Relaxed structures from a DFT study of W on Cd's site in CdS (F-43m)

They can include metastable forms and reference structures, such as a clean host or a free molecule. Learned potentials proposed many of the starting structures, and made any amorphous part.

A periodic cell (Cd26S27W, charge +4), relaxed in DD-RSH-CAM with forces of up to 0.27 eV/Å left:
54
Lattice="-8.8163 0 8.8163 0 8.8163 8.8163 -8.8163 8.8163 0" pbc="T T T"
Cd -5.778 5.778 0.143
Cd -3.101 3.1 0.166
Cd -5.872 2.942 2.946
Cd -2.948 5.868 2.949
Cd -3.053 0.15 3.055
Cd -0.163 3.091 3.089
Cd -8.67 5.766 3.052
Cd -5.753 8.668 3.065
S -4.405 4.392 4.411
S -7.356 7.355 4.436
S -10.263 10.263 4.437
Cd -8.655 3.083 5.734
Cd -3.082 8.664 5.736
Cd -5.753 0.15 5.755
Cd -0.146 5.772 5.771
Cd -2.942 2.942 5.875
Cd -11.73 5.915 5.901
Cd -5.867 5.867 5.869
Cd -8.81 8.815 5.936
Cd -5.912 11.739 5.907
S -10.282 7.346 7.35
S -7.348 10.281 7.35
S -7.362 4.429 7.364
S -4.433 7.357 7.359
S -13.194 10.263 7.368
S -10.268 13.192 7.364
Cd -5.728 3.087 8.656
Cd -3.041 5.774 8.673
Cd -8.815 5.941 8.815
Cd -11.696 8.815 8.822
Cd -5.935 8.817 8.81
Cd -8.815 11.702 8.818
W -8.809 17.586 8.818
S -16.38 10.07 10.066
S -10.101 16.345 10.103
S -10.269 4.431 10.268
S -7.347 7.347 10.284
S -13.198 7.356 10.277
S -10.282 10.281 10.285
S -4.434 10.263 10.267
S -13.211 13.235 10.305
S -7.36 13.191 10.274
Cd -5.9 5.915 11.729
Cd -8.82 8.817 11.696
Cd -11.724 11.738 11.723
S -10.275 7.359 13.199
S -13.23 10.315 13.22
S -7.365 10.263 13.199
S -16.142 13.238 13.234
S -10.305 13.23 13.219
S -13.22 16.149 13.222
S -13.24 13.241 16.141
S -16.342 16.341 16.344
S -10.058 10.06 16.392

A periodic cell (Cd26S27W, charge +3, net moment 1 μB), relaxed in DD-RSH-CAM:
54
Lattice="-8.8163 0 8.8163 0 8.8163 8.8163 -8.8163 8.8163 0" pbc="T T T"
Cd -3.01 3.019 0.108
Cd -5.816 5.812 0.097
Cd -5.873 2.942 2.943
Cd -2.946 5.877 2.944
Cd -2.998 0.099 3.01
Cd -0.113 3.052 3.05
Cd -8.722 5.806 3.015
Cd -5.808 8.721 3.015
S -4.406 4.399 4.41
S -7.361 7.354 4.423
S -10.261 10.27 4.426
Cd -5.813 0.098 5.805
Cd -8.702 3.052 5.766
Cd -0.096 5.807 5.801
Cd -3.017 8.718 5.795
Cd -2.94 2.942 5.876
Cd -11.748 5.907 5.901
Cd -5.869 5.876 5.873
Cd -8.81 8.819 5.925
Cd -5.888 11.742 5.905
S -10.287 7.346 7.348
S -7.366 4.422 7.356
S -4.419 7.356 7.357
S -13.211 10.268 7.357
S -7.341 10.284 7.35
S -10.264 13.205 7.355
Cd -5.81 3.014 8.711
Cd -2.999 5.812 8.72
Cd -8.816 5.931 8.816
Cd -11.719 8.819 8.817
Cd -5.913 8.82 8.815
Cd -8.815 11.716 8.817
W -8.813 17.609 8.819
S -16.312 10.1 10.084
S -10.164 16.325 10.099
S -10.265 4.424 10.277
S -7.343 7.347 10.286
S -13.212 7.356 10.279
S -10.289 10.283 10.284
S -4.418 10.268 10.277
S -13.227 13.222 10.286
S -7.363 13.204 10.281
Cd -5.884 5.907 11.73
Cd -8.821 8.82 11.707
Cd -11.747 11.741 11.725
S -10.27 7.356 13.211
S -13.226 10.3 13.223
S -7.368 10.27 13.209
S -16.132 13.232 13.233
S -10.316 13.23 13.216
S -13.222 16.159 13.224
S -13.221 13.223 16.162
S -10.132 10.094 16.374
S -16.284 16.324 16.353

A periodic cell (Cd26S27W, charge +2, net moment 2 μB), relaxed in DD-RSH-CAM with forces of up to 0.18 eV/Å left:
54
Lattice="-8.8163 0 8.8163 0 8.8163 8.8163 -8.8163 8.8163 0" pbc="T T T"
Cd -2.978 2.984 0.066
Cd -5.838 5.846 0.061
Cd -5.873 2.944 2.944
Cd -2.943 5.879 2.944
Cd -2.973 0.064 2.975
Cd -0.064 2.983 2.976
Cd -8.755 5.84 2.982
Cd -5.839 8.761 2.979
S -4.406 4.404 4.41
S -7.351 7.353 4.416
S -10.274 10.276 4.415
Cd -5.838 0.064 5.839
Cd -8.755 2.979 5.843
Cd -0.059 5.846 5.838
Cd -2.981 8.76 5.837
Cd -2.942 2.945 5.875
Cd -11.744 5.894 5.888
Cd -5.872 5.877 5.874
Cd -8.815 8.822 5.904
Cd -5.89 11.753 5.889
S -10.287 7.345 7.346
S -7.345 10.287 7.347
S -7.355 4.414 7.354
S -4.414 7.354 7.354
S -13.217 10.275 7.356
S -10.277 13.217 7.354
Cd -5.842 2.98 8.751
Cd -2.976 5.846 8.757
Cd -8.816 5.911 8.815
Cd -11.729 8.822 8.817
Cd -5.903 8.823 8.815
Cd -8.816 11.738 8.816
W -8.814 17.617 8.819
S -16.294 10.152 10.153
S -10.163 16.279 10.166
S -10.277 4.416 10.279
S -7.345 7.346 10.287
S -13.217 7.355 10.282
S -10.285 10.287 10.286
S -4.413 10.275 10.278
S -13.226 13.221 10.286
S -7.351 13.215 10.281
Cd -5.888 5.895 11.741
Cd -8.818 8.823 11.728
Cd -11.745 11.751 11.741
S -10.28 7.355 13.219
S -13.224 10.294 13.225
S -7.356 10.276 13.219
S -16.159 13.223 13.223
S -10.289 13.218 13.228
S -13.222 16.16 13.223
S -13.222 13.222 16.161
S -10.151 10.148 16.302
S -16.281 16.281 16.286

A periodic cell (Cd26S27W, net moment 4 μB), relaxed in DD-RSH-CAM with forces of up to 0.15 eV/Å left:
54
Lattice="-8.8163 0 8.8163 0 8.8163 8.8163 -8.8163 8.8163 0" pbc="T T T"
Cd -8.799 5.897 2.913
Cd -2.938 5.864 2.932
Cd -5.871 8.802 2.949
S -4.405 4.388 4.411
S -7.344 7.333 4.42
S -10.272 10.267 4.404
Cd -11.76 5.889 5.874
Cd -5.876 5.863 5.886
Cd -0.011 5.897 5.902
Cd -8.808 8.815 5.885
Cd -2.943 8.805 5.863
Cd -11.765 11.729 5.877
S -4.407 7.337 7.348
S -7.343 10.286 7.348
S -10.295 13.194 7.337
S -7.347 4.387 7.35
S -10.282 7.338 7.352
S -13.242 10.262 7.363
W -8.822 0.117 8.828
Cd -8.816 5.872 8.816
Cd -11.753 8.814 8.823
Cd -5.878 8.816 8.809
Cd -14.689 11.761 8.838
Cd -8.815 11.761 8.817
Cd -11.715 14.721 8.806
Cd -5.915 14.72 8.82
S -10.166 16.222 10.187
S -10.285 4.391 10.284
S -13.224 7.335 10.283
S -7.348 7.34 10.281
S -16.178 10.256 10.291
S -10.287 10.286 10.287
S -4.392 10.268 10.273
S -13.203 13.248 10.279
S -7.332 13.196 10.298
Cd -8.823 8.816 11.749
Cd -11.715 17.624 11.72
Cd -5.873 5.889 11.756
Cd -5.867 11.731 11.761
Cd -17.622 11.767 11.768
Cd -11.758 11.764 11.754
S -10.284 7.333 13.215
S -13.224 10.288 13.224
S -7.358 10.267 13.235
S -16.162 13.246 13.241
S -10.286 13.247 13.204
S -13.223 16.184 13.223
Cd -14.692 11.765 14.693
Cd -8.832 11.768 14.678
Cd -14.735 17.614 14.729
S -10.27 10.254 16.166
S -13.242 13.247 16.166
S -16.283 16.216 16.265
Cd -11.758 11.762 17.611

A periodic cell (Cd26S27W, charge -2), relaxed in DD-RSH-CAM with forces of up to 0.11 eV/Å left:
54
Lattice="-8.8163 0 8.8163 0 8.8163 8.8163 -8.8163 8.8163 0" pbc="T T T"
Cd -5.858 2.949 2.925
Cd -8.812 5.916 2.909
S -4.395 4.421 4.393
S -7.338 7.353 4.408
S -10.278 10.278 4.4
Cd -2.93 2.951 5.857
Cd -11.757 5.893 5.87
Cd -5.875 5.879 5.875
Cd -8.815 8.822 5.874
Cd -5.888 11.771 5.887
S -7.339 4.389 7.339
S -10.275 7.339 7.349
S -4.406 7.354 7.338
S -13.211 10.288 7.333
S -10.279 13.233 7.334
S -7.35 10.286 7.352
W -8.811 0.049 8.794
Cd -14.709 5.922 8.807
Cd -8.809 5.861 8.807
Cd -2.902 5.924 8.815
Cd -11.748 8.832 8.804
Cd -5.873 8.823 8.814
Cd -14.682 11.741 8.824
Cd -8.814 11.78 8.812
S -10.13 16.295 10.141
S -16.251 10.185 10.177
S -10.274 4.385 10.276
S -7.348 7.341 10.276
S -13.212 7.362 10.28
S -10.277 10.293 10.278
S -4.397 10.276 10.281
S -13.208 13.245 10.266
S -7.335 13.231 10.28
Cd -11.734 5.887 11.73
Cd -8.805 8.832 11.748
Cd -17.605 11.736 11.748
Cd -11.747 11.771 11.745
Cd -11.706 17.6 11.71
Cd -5.87 5.893 11.754
Cd -14.691 8.836 11.75
S -10.281 7.359 13.211
S -13.224 10.321 13.224
S -7.33 10.289 13.209
S -16.171 13.242 13.229
S -10.275 13.244 13.21
S -13.217 16.188 13.217
Cd -8.804 5.93 14.714
Cd -11.751 8.837 14.687
Cd -8.821 11.747 14.674
Cd -14.718 17.618 14.715
S -10.184 10.201 16.242
S -13.227 13.239 16.169
S -16.28 16.3 16.291
Cd -11.751 11.74 17.609

A periodic cell (Cd26S27W, charge -1, net moment 1 μB), relaxed in DD-RSH-CAM with forces of up to 0.12 eV/Å left:
54
Lattice="-8.8163 0 8.8163 0 8.8163 8.8163 -8.8163 8.8163 0" pbc="T T T"
Cd -5.881 2.947 2.934
Cd -8.827 5.913 2.919
S -4.409 4.409 4.407
S -7.346 7.354 4.408
S -10.286 10.281 4.408
Cd -2.939 2.947 5.878
Cd -11.762 5.89 5.873
Cd -5.882 5.882 5.878
Cd -8.819 8.823 5.879
Cd -5.89 11.774 5.884
S -7.352 4.396 7.342
S -10.285 7.341 7.349
S -4.409 7.354 7.342
S -13.229 10.279 7.343
S -7.351 10.288 7.35
S -10.285 13.235 7.345
W -8.824 0.031 8.808
Cd -14.717 5.914 8.807
Cd -8.819 5.868 8.814
Cd -2.917 5.917 8.823
Cd -11.758 8.823 8.812
Cd -5.879 8.824 8.816
Cd -14.713 11.734 8.823
Cd -8.819 11.773 8.814
S -16.262 10.175 10.187
S -10.157 16.279 10.159
S -10.287 4.397 10.286
S -7.352 7.342 10.28
S -13.228 7.356 10.287
S -10.286 10.288 10.279
S -4.408 10.281 10.286
S -13.228 13.231 10.267
S -7.35 13.235 10.284
Cd -11.756 5.883 11.749
Cd -8.819 8.823 11.749
Cd -17.621 11.738 11.742
Cd -11.754 11.773 11.739
Cd -11.726 17.617 11.725
Cd -5.878 5.887 11.751
Cd -14.701 8.836 11.75
S -10.292 7.354 13.221
S -13.228 10.32 13.222
S -7.35 10.282 13.22
S -16.175 13.234 13.225
S -10.287 13.232 13.219
S -13.228 16.181 13.221
Cd -8.809 5.919 14.713
Cd -11.757 8.836 14.691
Cd -8.835 11.741 14.697
Cd -14.728 17.617 14.717
S -13.228 13.232 16.17
S -10.2 10.187 16.252
S -16.29 16.28 16.292
Cd -11.748 11.742 17.62

A periodic cell (Cd26S27W, charge -1, net moment 3 μB), relaxed in DD-RSH-CAM:
54
Lattice="-8.8163 0 8.8163 0 8.8163 8.8163 -8.8163 8.8163 0" pbc="T T T"
Cd -5.9 5.891 0.016
Cd -5.866 2.916 2.949
Cd -8.796 5.885 2.925
S -4.41 4.405 4.407
S -7.348 7.353 4.402
S -10.28 10.273 4.389
Cd -2.957 2.916 5.864
Cd -8.827 2.963 5.867
Cd -11.763 5.894 5.872
Cd -5.876 5.893 5.874
Cd -0.027 5.886 5.885
Cd -8.816 8.823 5.877
S -7.347 4.411 7.34
S -10.288 7.348 7.346
S -4.4 7.355 7.344
S -7.348 10.29 7.346
S -10.304 13.196 7.329
S -13.252 10.27 7.353
W -8.82 0.054 8.812
Cd -11.756 2.959 8.805
Cd -5.885 2.956 8.82
Cd -8.819 5.882 8.813
Cd -2.921 5.892 8.794
Cd -11.759 8.823 8.816
Cd -5.878 8.825 8.811
Cd -8.819 11.767 8.814
S -10.166 16.19 10.176
S -10.292 4.413 10.288
S -7.35 7.349 10.282
S -13.238 7.356 10.284
S -16.213 10.271 10.252
S -10.289 10.29 10.282
S -4.386 10.272 10.277
S -13.218 13.244 10.274
S -7.332 13.197 10.3
Cd -14.709 8.84 11.745
Cd -11.762 11.766 11.75
Cd -11.712 17.615 11.711
Cd -8.816 2.962 11.759
Cd -11.763 5.894 11.753
Cd -5.877 5.894 11.752
Cd -8.823 8.824 11.75
S -10.29 7.354 13.227
S -13.228 10.295 13.221
S -7.357 10.273 13.241
S -16.167 13.245 13.231
S -10.29 13.244 13.211
S -13.226 16.194 13.22
Cd -11.749 8.841 14.696
Cd -14.696 11.767 14.691
Cd -14.742 17.613 14.73
S -10.244 10.27 16.194
S -13.236 13.244 16.167
S -16.287 16.188 16.267

A periodic cell (Cd26S27W), relaxed in DD-RSH-CAM:
54
Lattice="-8.8163 0 8.8163 0 8.8163 8.8163 -8.8163 8.8163 0" pbc="T T T"
W -8.811 8.812 0.001
Cd -5.874 2.94 2.939
Cd -8.814 5.898 2.924
Cd -5.885 8.816 2.931
S -4.409 4.406 4.409
S -7.343 7.346 4.414
S -10.285 10.282 4.409
Cd -8.82 2.923 5.898
Cd -2.94 2.945 5.876
Cd -11.754 5.886 5.878
Cd -5.875 5.88 5.881
Cd -8.819 8.823 5.876
Cd -2.932 8.818 5.885
Cd -5.885 11.765 5.883
S -7.348 4.406 7.349
S -10.284 7.344 7.348
S -4.409 7.349 7.348
S -13.224 10.282 7.347
S -7.347 10.283 7.348
S -10.284 13.222 7.348
Cd -11.737 2.925 8.812
Cd -5.899 2.922 8.821
Cd -14.711 5.901 8.815
Cd -8.817 5.88 8.816
Cd -2.918 5.904 8.823
Cd -11.756 8.824 8.813
Cd -5.878 8.824 8.817
Cd -8.817 11.765 8.815
S -16.26 10.179 10.192
S -10.172 16.258 10.179
S -10.284 4.406 10.285
S -13.219 7.348 10.288
S -7.348 7.345 10.285
S -10.284 10.283 10.285
S -4.404 10.278 10.286
S -13.225 13.223 10.274
S -7.345 13.219 10.287
Cd -8.813 2.924 11.736
Cd -11.75 11.765 11.747
Cd -11.731 17.624 11.734
Cd -11.754 5.88 11.755
Cd -5.879 5.886 11.752
Cd -8.816 8.824 11.755
S -10.287 7.349 13.222
S -13.225 10.295 13.224
S -7.346 10.281 13.226
S -16.172 13.224 13.224
S -10.276 13.222 13.226
S -13.224 16.175 13.225
Cd -8.814 5.902 14.711
Cd -14.715 17.626 14.715
S -13.224 13.224 16.172
S -10.19 10.179 16.262
S -16.27 16.255 16.272

A periodic cell (Cd26S27W, net moment 2 μB), relaxed in DD-RSH-CAM:
54
Lattice="-8.8163 0 8.8163 0 8.8163 8.8163 -8.8163 8.8163 0" pbc="T T T"
Cd -5.894 5.908 0.022
Cd -2.935 0.025 2.941
Cd -5.876 2.941 2.935
Cd -2.924 5.845 2.923
Cd -8.79 5.904 2.931
Cd -5.823 8.764 2.998
Cd -8.816 11.75 2.962
S -4.406 4.396 4.41
S -7.341 7.33 4.435
S -10.277 10.273 4.418
Cd -2.997 8.769 5.814
Cd -5.879 0.025 5.877
Cd -5.886 5.845 5.899
Cd -11.752 5.887 5.883
Cd -0.02 5.906 5.889
Cd -8.81 8.815 5.894
Cd -11.753 11.76 5.884
Cd -5.888 11.766 5.889
S -4.418 7.335 7.349
S -7.366 4.359 7.369
S -10.283 7.339 7.351
S -13.222 10.272 7.357
S -7.346 10.287 7.35
S -10.277 13.23 7.355
W -8.825 0.123 8.809
Cd -8.817 5.882 8.816
Cd -2.919 5.909 8.8
Cd -11.743 8.815 8.822
Cd -5.89 8.816 8.811
Cd -14.678 11.746 8.822
Cd -8.815 11.754 8.817
Cd -2.962 11.755 8.813
S -10.143 16.317 10.162
S -10.263 4.359 10.266
S -13.206 7.332 10.29
S -7.348 7.339 10.283
S -16.185 10.13 10.271
S -10.285 10.287 10.284
S -4.407 10.271 10.277
S -13.214 13.239 10.276
S -7.35 13.227 10.283
Cd -5.881 5.886 11.749
Cd -8.822 8.816 11.738
Cd -11.746 11.766 11.742
S -10.285 7.334 13.206
S -13.226 10.318 13.222
S -7.353 10.272 13.218
S -16.168 13.239 13.235
S -10.283 13.241 13.211
S -13.224 16.17 13.225
Cd -8.814 11.759 14.662
S -10.272 10.154 16.168
S -13.238 13.242 16.17
S -16.296 16.318 16.299

A periodic cell (Cd26S27W, net moment 4 μB), relaxed in DD-RSH-CAM with forces of up to 0.14 eV/Å left:
54
Lattice="-8.8163 0 8.8163 0 8.8163 8.8163 -8.8163 8.8163 0" pbc="T T T"
Cd -8.774 5.869 2.931
Cd -2.96 5.88 2.942
S -4.408 4.379 4.41
S -7.329 7.342 4.407
S -10.277 10.272 4.399
Cd -8.821 2.975 5.863
Cd -11.764 5.899 5.871
Cd -5.859 5.878 5.875
Cd -0.038 5.864 5.879
Cd -8.808 8.813 5.875
Cd -11.777 11.712 5.876
S -7.344 4.414 7.347
S -10.286 7.348 7.347
S -4.382 7.348 7.338
S -7.338 10.274 7.342
S -10.294 13.18 7.341
S -13.26 10.262 7.365
W -8.806 0.027 8.832
Cd -11.751 2.968 8.802
Cd -5.88 2.969 8.831
Cd -8.816 5.887 8.816
Cd -2.905 5.885 8.79
Cd -11.763 8.811 8.823
Cd -5.868 8.814 8.807
Cd -8.816 11.737 8.816
Cd -5.908 14.696 8.833
S -10.145 16.183 10.185
S -10.29 4.42 10.286
S -13.248 7.345 10.292
S -7.342 7.348 10.284
S -16.228 10.29 10.267
S -10.292 10.272 10.29
S -4.378 10.268 10.27
S -13.209 13.246 10.283
S -7.337 13.179 10.292
Cd -14.716 8.846 11.74
Cd -11.698 17.615 11.706
Cd -8.825 2.984 11.774
Cd -5.867 5.9 11.759
Cd -8.823 8.812 11.756
Cd -5.863 11.713 11.762
Cd -11.758 11.761 11.755
S -10.3 7.341 13.227
S -13.221 10.293 13.225
S -7.359 10.268 13.243
S -16.151 13.243 13.233
S -10.29 13.245 13.213
S -13.222 16.206 13.223
Cd -11.724 8.85 14.708
Cd -14.688 11.762 14.691
Cd -14.755 17.6 14.743
S -10.222 10.281 16.209
S -13.234 13.244 16.162
S -16.299 16.161 16.259

A periodic cell (Cd26S27W, charge +1, net moment 1 μB), relaxed in DD-RSH-CAM:
54
Lattice="-8.8163 0 8.8163 0 8.8163 8.8163 -8.8163 8.8163 0" pbc="T T T"
Cd -2.937 2.948 0.025
Cd -5.872 5.87 0.034
Cd -2.935 0.03 2.943
Cd -5.872 2.944 2.944
Cd -0.03 2.956 2.948
Cd -8.785 5.874 2.948
Cd -2.939 5.876 2.939
Cd -5.872 8.787 2.95
S -4.407 4.407 4.409
S -7.35 7.346 4.419
S -10.275 10.284 4.414
Cd -5.881 0.029 5.873
Cd -2.944 2.945 5.873
Cd -8.786 2.955 5.868
Cd -11.753 5.895 5.884
Cd -5.876 5.875 5.878
Cd -0.03 5.876 5.869
Cd -8.815 8.825 5.89
Cd -2.943 8.788 5.869
Cd -5.881 11.755 5.886
S -4.413 7.348 7.348
S -10.287 7.351 7.347
S -7.342 10.283 7.348
S -10.275 13.214 7.347
S -7.358 4.41 7.355
S -13.224 10.283 7.35
Cd -5.881 2.947 8.793
Cd -8.817 5.905 8.815
Cd -2.942 5.871 8.784
Cd -11.749 8.825 8.814
Cd -5.883 8.826 8.817
Cd -8.816 11.744 8.816
W -8.814 17.613 8.819
S -16.271 10.163 10.172
S -10.19 16.267 10.17
S -10.273 4.411 10.279
S -13.217 7.348 10.287
S -7.345 7.351 10.286
S -10.289 10.284 10.285
S -4.407 10.283 10.284
S -13.225 13.223 10.278
S -7.354 13.213 10.287
Cd -5.88 5.896 11.746
Cd -8.818 8.826 11.74
Cd -11.753 11.755 11.745
S -10.28 7.348 13.217
S -13.223 10.281 13.226
S -7.356 10.284 13.22
S -16.162 13.226 13.226
S -10.285 13.224 13.223
S -13.223 16.177 13.225
S -13.222 13.223 16.171
S -10.174 10.163 16.283
S -16.256 16.266 16.283

A periodic cell (Cd26S27W, charge +1, net moment 3 μB), relaxed in DD-RSH-CAM:
54
Lattice="-8.8163 0 8.8163 0 8.8163 8.8163 -8.8163 8.8163 0" pbc="T T T"
Cd -5.877 5.892 0.036
Cd -2.942 0.03 2.946
Cd -5.874 2.943 2.942
Cd -8.784 5.892 2.939
Cd -5.831 8.762 2.986
Cd -8.819 11.756 2.955
S -4.407 4.406 4.409
S -7.345 7.336 4.432
S -10.278 10.281 4.411
Cd -2.989 8.769 5.826
Cd -5.873 0.029 5.872
Cd -2.941 2.948 5.877
Cd -11.75 5.891 5.884
Cd -5.887 5.856 5.894
Cd -0.023 5.895 5.882
Cd -8.813 8.824 5.891
Cd -5.883 11.76 5.885
S -10.286 7.348 7.347
S -4.422 7.34 7.35
S -7.345 10.287 7.348
S -7.369 4.372 7.369
S -13.224 10.281 7.352
S -10.278 13.225 7.351
W -8.826 0.069 8.808
Cd -8.817 5.9 8.815
Cd -2.933 5.895 8.788
Cd -11.745 8.824 8.817
Cd -5.888 8.825 8.814
Cd -14.685 11.751 8.813
Cd -8.816 11.75 8.816
Cd -2.957 11.762 8.821
S -10.161 16.291 10.177
S -10.261 4.373 10.266
S -13.199 7.336 10.291
S -7.345 7.348 10.286
S -16.196 10.122 10.255
S -10.286 10.287 10.284
S -4.404 10.278 10.281
S -13.217 13.234 10.276
S -7.349 13.218 10.286
Cd -11.738 5.856 11.747
Cd -5.883 5.89 11.747
Cd -8.82 8.825 11.739
Cd -11.75 11.759 11.745
S -10.28 7.341 13.211
S -13.227 10.3 13.222
S -7.354 10.278 13.226
S -16.167 13.235 13.234
S -10.285 13.238 13.211
S -13.224 16.169 13.224
Cd -8.812 11.767 14.669
S -10.266 10.154 16.181
S -13.234 13.238 16.17
S -16.27 16.291 16.29
